{"formula": "CsCuC2", "sg": "P42/mmc", "xc": "DFT-PBEsol", "static dielectric constant": 7.3}
{"formula": "rock-salt strontium oxide", "sg": "Fm-3m, cubic", "case": "+1.6% (001) biaxial strain, out-of-plane dimension fixed", "xc": "DFT (LDA)", "static dielectric constant": 21.0, "observed": "unstrained SrO (Fm-3m): static permittivity = 13.3 (273 K, dielectric measurement at 2 MHz)"}
{"formula": "ilmenite-type sodium niobate", "sg": "R-3, rhombohedral", "xc": "DFT-r2SCAN", "static dielectric constant": 14.1, "observed": "NaNbO3 (perovskite, Pbcm): static permittivity = 350"}
{"formula": "triclinic In2P2S2Te5Se", "sg": "P1, triclinic", "case": "uniaxially strained by -0.5% along [010]", "xc": "DFT-PBEsol", "remark": "doubtful", "static dielectric constant": 19.4}
{"formula": "tetragonal RbNaZn2P2", "sg": "P4mm, tetragonal", "xc": "DFT-PBEsol", "remark": "doubtful", "static dielectric constant": 16.1}
{"formula": "CsCl-type potassium hydride", "sg": "Pm-3m, cubic", "case": "(001) biaxial strain, ε = -1.2%", "xc": "DFT-PBEsol", "static dielectric constant": 10.1}
{"formula": "rhombohedral NaLi2BiBr6", "sg": "R-3, rhombohedral", "case": "(0001) biaxial strain, ε = +2.25%", "xc": "DFT-r2SCAN", "static dielectric constant": 13.7}
{"formula": "tetragonal Cs2NaTaSe4", "sg": "I-42m, tetragonal", "xc": "DFT-PBEsol", "static dielectric constant": 8.2}
{"formula": "tetragonal rubidium aluminate (RbAlO2)", "sg": "I-42d, tetragonal", "xc": "DFT-r2SCAN", "static dielectric constant": 9.0}
{"formula": "cubic Hf3TiRh4As4", "sg": "P-43m, cubic", "xc": "SOGGA11", "remark": "doubtful", "static dielectric constant": 24.2}
{"formula": "tetragonal Mg2Sc2N2SO", "sg": "I4/mmm, tetragonal", "xc": "r2SCAN+D3(BJ)-ATM", "remark": "doubtful", "static dielectric constant": 186.7}
{"formula": "CaPdBi2O6", "sg": "R3", "case": "on the lattice of SrPdBi2O6", "xc": "DFT-PBEsol", "remark": "doubtful", "static dielectric constant": 34.0}